Computed values

Crystal; Space group; Case; Theory; Remark; Result; observed
Pt16ZrSn15; P-6m2; -; HSE06 hybrid DFT; -; N(E) within ~0.4 eV of E_F 0.294 states/eV per atom; -
RhNi3; -; (100) film, about 8 Å thick ({0001} on the underlying hexagonal axes), with Fe for the outermost Ni; DFT (PBEsol); -; "⟨d_NN⟩ 2.489 Å; thickness between the outermost atoms 6.183 Å; nearest-neighbor distance between a substituted site and the rest of the film 2.492 Å"; -
B4P3As; P3m1; (11-20) facet, t_film = 8.1 Å; HSE06 hybrid DFT; -; calculated direct band gap 2.107 eV; -
InAl3P3As; C2; neutral P-on-As antisite, 48-atom cell; r2SCAN meta-GGA; -; "average outward displacement of the defect's nearest neighbors -0.059 Å; largest displacement of a host atom 0.062 Å"; -
Ti3GaC; C2/m; substitutional magnesium on the titanium site (next to 1 C), 1 out of 18; PET-OMAD-S (machine-learned potential); -; ΔE_sub 1.2 eV; -
Ag2Se; Pnma; (010) facet, t_film = 9.6 Å; HSE06 hybrid DFT; -; calculated E_g 1.6 eV; bulk Ag2Se (P212121): band gap = 0.2 eV (polycrystal)
ordered Rb0.5K0.5CdAs; P-3m1; neutral potassium-on-rubidium antisite defect, pure-element reservoirs, 24-atom supercell; DFT-LDA; doubtful: it includes the strain energy of another functional's geometry; formation energy E_f 0.1 eV; -
MgCd2SSe2; Immm; (010) surface, 11.0 Å film; DFT (PBEsol); -; electron affinity χ 4.7 eV; -
Cs2IrClBr5; I4mm; substitutional iron on the iridium site, 1 out of 4; r2SCAN meta-GGA; -; ΔE_sub -0.8 eV; -
ZrPtGa; P6_3/mmc; neutral gallium monovacancy, 36-atom supercell; DFT (PBEsol); -; N(E) within ~0.4 eV of E_F 0.617 states/eV per atom; -
Cs3H2F; P-3m1; -; RS-DDH; -; "calculated width of the largest electronic gap close to E_F 5.411 eV; calculated energy separation between the highest filled and lowest empty states 5.411 eV"; -
Sc8Bi3SbS4; Fmm2; -; vdW-DF3-opt2; -; formation enthalpy -1.4 eV atom⁻¹; -